Simulation summary

| Compound | Space group | Case | Functional | Remark | Mean atomic volume [Å³/atom] | measured |
|---|---|---|---|---|---|---|
| Mn2PtPdNi2 | P4/mmm | at 4 GPa | MACE-MPA-0 (machine-learned potential) | - | 13 | - |
| Cd2Pb3Sn3S8 | Pmm2 | - | SOGGA | - | 23 | - |
| ZrCoGa5 | P4/mmm | - | PBEsol | - | 16 | - |
| In2Ge2O7 | Fd-3m | +1.5% biaxial strain in the (111) plane | PBEsol | - | 11 | unstrained In2Ge2O7 (C2/m): volume = 12.54 Å³/atom (diffraction) |
| Sn2Pb2GeSTe4 | Imm2 | +1% biaxial strain in the (001) plane | SevenNet-l3i5 (machine-learned potential) | - | 33 | - |
| Sc4In3N7 | I4/mmm | I4/mmm order with 57% unlike pairs | PBEsol | - | 12 | - |
| Mn2Al3Ga3 | C222 | +2.4% biaxial strain in the (001) plane | PBEsol | - | 14 | - |
| Sc2InGaN4 | Ima2 | at 2.5 GPa | PBEsol | - | 14 | - |
| Zn2BiSbO6 | R-3 | - | r2SCAN | - | 13 | - |
| bcc Hf | - | - | PET-MAD-S 1.6 (machine-learned potential) | - | 22 | Hf (P63/mmc): volume = 22.35 Å³/atom (diffraction) |
| Ga4NP3 | P3m1 | at 6 GPa | GFN1-xTB (tight binding) | - | 19 | - |
| Mg3Zn3S4Se2 | P3m1 | -1% uniaxial strain along [1-100] | HSE06 | - | 22 | - |
| MgZrCoIn | F-43m | - | r2SCAN | - | 17 | - |
| Föppl-structure LiO | - | - | PBEsol+D3(BJ) | - | 8 | volume = 8.47 Å³/atom (diffraction) |
| La4PTe2O | P2/m | - | MACE-MPA-0 (machine-learned potential) | - | 28 | - |
| Cu3Au-type Ni3Sn | - | -1.2% uniaxial strain along [001] | PBEsol | - | 12 | unstrained Ni3Sn (Pm-3m): volume = 13.03 Å³/atom (diffraction) |
| Mo4S2Se5Te | P3m1 | - | GFN1-xTB (tight binding) | doubtful: it relaxed to a cell whose proportions differ from the given one's by over 8% | 19 | - |
| RbCrSnSe4 | P1 | - | PBEsol | - | 29 | - |
| Ag2CdGeS3Se | Cm | - | PBEsol | - | 23 | - |
| SrZrTi2O7 | C2 | - | rigid-ion Morse (force field) | - | 15 | - |
| Ti4SnC2Se | P-6m2 | at 20 GPa | TM | - | 13 | - |
| FeIr2Zn | R-3m | spins parallel | r2SCAN | doubtful | 14 | - |
| GaAl3As4 | R3m | - | WC | - | 23 | - |
| Ca2IrNi3P4 | P-4m2 | - | PET-OMat-S (machine-learned potential) | - | 15 | - |
| Cu2ZnIn2S5 | Cm | - | PBEsol | - | 20 | - |
| Zr2NbSi2 | P4/mbm | -3.6% uniaxial strain along [110] | PBEsol | - | 17 | - |
| CoPtAg2Al4 | P4mm | - | SevenNet-l3i5 (machine-learned potential) | - | 15 | - |
| Na2ZnMnCl6 | R3 | - | PET-OMat-S (machine-learned potential) | - | 23 | - |
| MnBO3 | R-3c | - | TM | - | 9 | - |
| Ba2InSnAs | P21/m | - | PBEsol | - | 34 | - |
| PbGe3Si14C2 | Pm | -2% biaxial strain in the (100) plane | N12 | - | 18 | - |
| LiS8 | Cm | - | PBEsol | - | 21 | - |